Simulation summary

Within r2SCAN+rVV10, Y4TaN5 (#79) is found to have a modulus of rigidity of 133 GPa and a modulus of elasticity of 317 GPa.

Within r2SCAN+rVV10, CsYHgSe3 (#63) is found to have a volume per atom of 30.9 Å3/atom. When it is measured, the volume is 30.65 Å³/atom (153 K, diffraction).